Simulation summary

Al7 As1 P6 (Cm, #8)
functional: GGA-PBEsol
bulk modulus: 85 GPa

ordered Hf$_{0.5}$Ti$_{0.5}$S$_2$ (I4$_1$/amd, #141)
functional: GGA-PBE
remark: without LO-TO splitting
highest zone-center phonon frequency: 477 cm⁻¹

inverse perovskite Ba3PbO (Pm-3m), -2.4% biaxial strain in the (001) plane
functional: r2SCAN+D3(BJ)
volume: 31.5 Å³ per atom
measured: unstrained Ba3PbO (Pm-3m): volume 32.54 Å³/atom (diffraction)

spinel LiTi$_2$O$_4$ (Fd$\bar{3}$m, #227), biaxially strained by -0.75% in the (001) plane
functional: AM05
density of states within about 0.4 eV of the Fermi level: 0.331 states/eV per atom